crystal; space group; system; theory; volume [Å³/atom]; experiment
WTiSn2Se8; C2/m, monoclinic; (001) biaxial strain, ε = +1%; r2SCAN; 26.1; -
Cd3HgZn4S8; R3m, rhombohedral; -; Stillinger-Weber (force field); 22.2; -
Sc6Si2BC; C2/m, monoclinic; -; PET-OMat-S (machine-learned potential); 17.9; -
cubic antiperovskite Ba3SnO; -; (001) biaxial strain, ε = +3%; WC; 32.8; unstrained Ba3SnO (Pm-3m): volume 32.34 Å³/atom (diffraction)
La4LuZr3Bi2Sb2; C2, monoclinic; -; PBEsol; 28.1; -
Hf2Si; I4/mcm; -; BEEF-vdW; 18.7; -
ScTaN2O; Fmmm; -; PBEsol; 11.5; -
Co2Pt2Ni3Al7; P4/mmm, tetragonal; (001) biaxial strain, ε = -1%; HSE06; 12.2; -